Calculated properties

GGA-PBEsol gives ilmenite-type magnesium metastannate [#148] a calculated E_g (direct) of 2.911 eV. SevenNet-l3i5 (machine-learned potential) predicts that the point defect Ti_Nb in CHfNNb [#160] (1 of 7 replaced) has an energy of substitution of -1.17 eV. GGA-PBEsol gives the (0001) surface of α-Al2O3 [R-3c] (4.4 Å film) an E_vac − E_VBM of 5.59 eV. HSE06@PBE gives α′-digallium trisulfide [#9] a calculated E_g (direct) of 2.600 eV. In the lab, it shows a band gap of 3.05 eV (monoclinic, single crystal, 300 K, thermoreflectance). DFT-LDA predicts that WMoS4 [Pm] has a calculated VBM–CBM gap of 0.77 eV. Experimentally, WMoS4 (alloy, P63/mmc) has a band gap of 1.4 eV (photoluminescence at ambient conditions). GGA-PBEsol gives a neutral Al vacancy (10-fold site) in YCu4Al8 [Immm] (26-atom cell) an average outward relaxation of the first-neighbor shell around the defect of -0.081 angstrom and a maximum change in position of a host atom of 0.201 angstrom. DFT-LDA gives C3Ge3Si4Sn2 [#8] a density of electronic states g(E) within roughly 0.4 eV on either side of the Fermi level of 0.153 states/eV per atom. MACE-MPA-0 (machine-learned potential) gives the (11-20) face of CdHgSSe [#160] (thickness t = 8.4 Å) a specific surface energy of 0.19 J/m². PBE+D3(BJ) predicts that the neutral point defect Vac_S (next to 3 Hf) in HfS4Zr [#164] (+1.5% biaxial strain in the (0001) plane, 24-atom supercell) has an average outward relaxation of the first-neighbor shell around the defect of 0.078 angstrom and a maximum change in position of a host atom of 0.082 angstrom. GGA-PBE gives Al4AsGaP4 [#8] (remark: doubtful) an electron band mass of 0.34 m0. MACE-MPA-0+D3(BJ) (machine-learned potential) predicts that HfPtS4 [#10] has an E_form of -0.97 eV atom⁻¹. GGA-PBEsol predicts that gallium monophosphide (GaP) has a cell parameter a of 5.444 angstrom, a volumetric mass density of 4.146 g/cc, a mean nearest-neighbour (NN) spacing of 2.357 angstrom and a mean interatomic distance between gallium and its 4 nearest neighbouring atoms of 2.357 angstrom. In the lab, it shows a = 5.451 Å (cubic, 300 K) and a density of 4.136 g/cm³ (zincblende). GGA-PBEsol gives the (1 0 0) face of orthorhombic zinc silicon nitride (thickness t = 10.5 Å) a specific surface energy of 2.09 J/m². GGA-PBE gives the (1 1 0) face of chalcopyrite AISe (thickness t = 8.6 Å) an E_vac − E_VBM of 5.65 eV. GGA-PBE predicts that the (11-20) face of AlN2W [#156] (thickness t = 8.9 Å) has a workfunction of 3.51 eV. PET-OMat-S (machine-learned potential) gives Ta3TiGe2Si6 [C2] a volume of 15.0 Å³/atom. GGA-PBEsol predicts that CMoNNb [#156] has a density of electronic states g(E) within roughly 0.4 eV on either side of the Fermi level of 0.325 states/eV per atom. vdW-DF-cx gives Hf2SiAs3 [P-4m2] a density of electronic states g(E) within roughly 0.4 eV on either side of the Fermi level of 0.295 states/eV per atom. DFT-LDA gives Zn3GaBN4 [Cc] an electron band mass of 0.27 m0. GGA-PBE predicts that Au2LiMg3 [#164] (remark: doubtful: it includes the strain energy of another functional's geometry) has an E_form of -0.55 eV atom⁻¹. PBEsol+D3 gives In4SSe2Te [#8] (remark: doubtful: it includes the strain energy of another functional's geometry) an E_form of -0.45 eV atom⁻¹. HSE gives the (1 0 0) face of CaO6SrTi2 [#121] (thickness t = 8.1 Å) a calculated VBM–CBM gap of 4.04 eV. HSE06@PBE predicts that a neutral Cd interstitial in CdZnSe2 [R3m] (28-atom cell) has a calculated widest gap in the density of states around E_F of 0.983 eV and a calculated energy separation between the highest filled and lowest empty states of 0.983 eV. Experiment gives undoped CdZnSe2 (alloy, F-43m) a band gap of 2.1 eV (experimental value quoted from Adachi's 2009 compilation). TPSS predicts that Ga substituting for Al in NbAl12 [Im-3] (1 in 24) has a density of electronic states g(E) within roughly 0.4 eV on either side of the Fermi level of 0.460 states/eV per atom.